{"compound": "IrSn2", "space_group": "Fm-3m", "method": "HSE12s", "volume [Å^3/atom]": 21, "expt.": "volume 21.22 Å³/atom (diffraction)"}
{"compound": "MgInFeCl6", "space_group": "P312", "method": "r²SCAN", "total magnetic moment per atom [Bohr magnetons per atom]": 0.5}
{"compound": "HfSn2S2Se4", "space_group": "P3m1", "method": "LDA", "hole conductivity effective mass (directional harmonic mean) [m_e]": 0.556}
{"compound": "InB4N5", "space_group": "I-4", "method": "r²SCAN", "volume [Å^3/atom]": 7}